Calculated properties

Task: estimate the HSE06 result for Mg2ZnO3 in Immm ([010], [100] shear strain component = +3.6%).
Answer: theoretical band gap 4.71 eV

Q: What does LDA give for MgTlAsCl6 in P312 (with the lattice vectors of MgTlSbCl6) (remark: doubtful: it relaxed to a cell whose proportions differ from the given one's by over 8%)?
A: The theoretical band gap is 2.82 eV.

Q: What does HSE06 give for B20 CoGe in P213?
A: The theoretical band gap is 0.00 eV.
In the lab, it shows a band gap of 0 eV (metallic, no gap).

Q: What does TASK give for LiHfPtIn in F-43m?
A: The theoretical band gap is 1.42 eV.

Q: What does DSH give for HfSn2GeO8 in Immm?
A: The theoretical band gap is 4.55 eV.

Task: estimate the HSE06 result for K2BaSrI6 in R3 (-1.5% biaxial strain in the (0001) plane, other dimensions held).
Answer: theoretical band gap 5.18 eV

Q: What does PBEsol give for Bi2O2Se in I4/mmm ([001] axis strained uniaxially by +0.5%)?
A: The theoretical band gap is 0.44 eV.

Q: What does HSE06 give for SnVS3Se in P3m1 (on the lattice of SnTaS3Se)?
A: The theoretical band gap is 0.00 eV.